First-principles data

## delta-AuSn
PBEsol results
formation energy: -0.2 eV per atom
experimental value: formation enthalpy = -30.5 kJ/mol (hexagonal, 298 K)

## Cu2SnS3 in #9
r2SCAN+rVV10 results
formation energy: -0.4 eV per atom
experimental value: formation enthalpy = -263.8 kJ/mol (powder, measured enthalpy of 2CuS + SnS reaction)